Compound  Space group  System  Method  Remark  Result  experiment
ordered Si0.5Ge0.5  #119  -0.8% isotropic strain within the (001) plane  DFT (PBEsol)  without LO-TO splitting  top zone-centre optical mode 476 1/cm  Si0.5Ge0.5 (diamond-type random alloy, Fd-3m): highest zone-centre phonon = 490 cm⁻¹ (film, 300 K, Raman scattering)
Mg3ZnO4  C2/m  -  GW (G0W0 from PBE)  -  calculated VBM–CBM gap 5.14 eV  -
columbite-type tin dioxide  -  -  rigid-ion Morse (force field)  -  incompressibility 209 GPa  bulk modulus = 208 GPa (powder, X-ray diffraction in a diamond anvil cell)
La2OSe2  #62  lattice parameters set to Gd2OSe2 values  hybrid DFT (HSE06)  -  calculated VBM–CBM gap 2.03 eV  -
PtCoSi  Pm  on the lattice of PtPdSi  DFT (PBEsol)  -  net magnetic moment μ 0.31 μB per atom  -
Sn3ReS6Se2  #156  -  PBE+D3(BJ)  -  V/N 21.2 Å3/atom  -
Zn3SeTe2  #36  +3% isotropic strain within the (001) plane  SevenNet-l3i5 (machine-learned potential)  -  E(ε) − E(0) 13.86 meV/atom; avg. in-plane stress (+ = tension) 2.552 GPa  -
Ge3Si2C  #119  -  DFT (LDA)  -  enthalpy of formation 0.39 eV/atom  -
ordered Hf0.5Ti0.5N  #59  +1.5% isotropic strain within the (001) plane  DFT (PBE)  -  average DOS within approximately ±0.2 eV of the Fermi level 0.374 states/eV per atom  -
Sc8AlInN10  #83  -  PET-OMat-S (machine-learned potential)  -  V/N 11.4 Å3/atom  -
Ga2BN3  R3  -  DFT (r2SCAN)  -  V/N 9.4 Å3/atom  -
ordered Ru2As0.5P0.5  #99  -  PET-OMat-S (machine-learned potential)  -  lowest zone-center optical phonon frequency (negative if imaginary) 104.0 1/cm  -